Calculated properties

DFT (r2SCAN) predicts that Mn4FeGe3 (P-31m) has a net magnetization of 1.58 T and a spin polarization at EF of -15 %. Experimentally, Mn0.8Fe0.2Ge0.6 (alloy, P63/mcm) has a saturation moment per atom of 1.469 μB (saturation moment per metal atom).
DFT (r2SCAN) gives Cr2Ni6Ru (C2/m) a Bader volume averaged over Cr sites of 9.9 Å3, a Bader volume averaged over Ni sites of 11.3 Å3 and a Bader volume averaged over Ru sites of 14.9 Å3.
r²SCAN+rVV10 predicts that GaVSe3 (P2_1/m) has a Ga 4s orbital occupancy per atom of 1.1, a barycentre of the filled part of the Ga 4s band referenced to the valence band edge Ev of -7.46 eV, a Ga 4p orbital occupancy per atom of 1.7, a V 3d orbital occupancy per atom of 3.7, a barycentre of the filled part of the V 3d band referenced to the valence band edge Ev of -1.54 eV and a Se 4p orbital occupancy per atom of 4.5.
r²SCAN+rVV10 gives UH2I2Cl2 (C2/m) a net spin moment of 0.3 μ_B/atom.
DFT (r2SCAN) gives SrYMg2Ni8 (R3m) an Y 4d orbital occupancy per atom of 2.7, an Y 4d-band center vs. EF (occupied states) of -2.53 eV, a Ni 3d orbital occupancy per atom of 8.9 and a Ni 3d-band center vs. EF (occupied states) of -1.71 eV.
DFT (r2SCAN) gives IrPtGe2 (Pmc2_1) an elastic shear modulus of 82.8 GPa, a Young's modulus E of 215 GPa, a Poisson ratio (ν) of 0.30, a ρ of 13.9 g cm⁻³, a modulus of hydrostatic compression of 176 GPa and a universal elastic anisotropy (AU) of 0.13.
r²SCAN+rVV10 gives TlCaNdCl6 (P-31c) an electron effective mass of 2.50 m₀.
r²SCAN + SOC predicts that Ca2CoAgN (P4/mmm) has an orbital moment μL of Co for spins parallel to the c axis of 0.038 μ_B and an orbital contribution to the Co magnetic moment with spins oriented along the a axis of 0.050 μ_B.